DFT results

When BaSrCdMoO6 (F-43m) is calculated with PET-MAD-S 1.6 (machine-learned potential), the volume per atom is 14.2 Å³/atom.

When rhombohedral GaIn4NSb4 (R3m, No. 160) is calculated with HSE, the volume per atom is 29.7 Å³/atom.

We ran optPBE-vdW on trigonal Ga3InP3Sb (P3m1, No. 156) (+0.8% biaxial strain in the (11-20) plane) and found that its volume per atom is 25.0 Å³/atom.

When rhombohedral AlBiF6 (R-3, No. 148) (at 16 GPa) is calculated with r²SCAN, the volume per atom is 10.9 Å³/atom.

When Cu3Au-type InPt3 is calculated with optB88-vdW, the volume per atom is 16.8 Å³/atom. In the lab, InPt3 (Pm-3m) shows a volume of 15.86 Å³/atom (diffraction).

When monoclinic GaInAgMg (Cm, No. 8) is calculated with OFR2, the volume per atom is 20.4 Å³/atom.

When tetragonal Pt4Cu (I4/m, No. 87) (+0.8% biaxial strain in the (001) plane) is calculated with PET-MAD-S 1.6 (machine-learned potential), the volume per atom is 14.7 Å³/atom.

We ran HSE on orthorhombic Rh2Y2Mg (Immm, No. 71) (at 1.5 GPa) and found that its volume per atom is 20.4 Å³/atom.